Calculated properties

TiIr2NbO8 (Cmmm, orthorhombic), N dopant on an O site (next to 2 Ir and 1 Ti), 1 in 16 by DFT-r2SCAN → unit-cell parameter a 6.533 Å, b-axis length 6.527 Å, unit-cell parameter c 6.224 Å, mean dopant–neighbour distance over the 3 closest atoms 1.974 Å, change in cell volume per atom 0.375 %
NbSiC2 (P63mc, hexagonal), Ga dopant on a Si site, 25% Ga by DFT-PBE → unit-cell parameter a 3.279 Å
ordered Si0.5Sn0.5 (Pmma, orthorhombic) by DFT-PBEsol → unit-cell parameter a 4.156 Å, b-axis length 4.252 Å, unit-cell parameter c 6.033 Å
zinc-blende CdTe by DFT-PBEsol → unit-cell parameter a 6.496 Å; vs expt.: a = 6.48 Å (zincblende, 300 K)
TaNbN (P3m1, trigonal) by DFT-PBEsol → unit-cell parameter a 3.097 Å, unit-cell parameter c 4.810 Å, crystal density 11.96 g/cm3, mean nearest-neighbor separation 2.153 Å, shortest interatomic contact 2.149 Å
rock-salt LiCl (Fm-3m) by DFT-r2SCAN → unit-cell parameter a 5.112 Å, crystal density 2.107 g/cm3, mean nearest-neighbor separation 2.556 Å, shortest interatomic contact 2.556 Å; vs expt.: a = 5.14 Å (298 K), density = 2.068 g/cm³ (rock salt, 295 K, X-ray density)
Pd5TlAs (P4/mmm, tetragonal) by DFT-r2SCAN → unit-cell parameter a 4.037 Å, unit-cell parameter c 7.116 Å; vs expt.: a = 4.001, c = 7.043 Å (powder XRD)
TiAl (C2/m, monoclinic), Nb dopant on a Ti site, 1 in 18 by DFT-r2SCAN → unit-cell parameter a 10.07 Å, b-axis length 2.950 Å, unit-cell parameter c 4.764 Å, mean dopant–neighbour distance over the 12 closest atoms 2.859 Å, change in cell volume per atom 0.268 %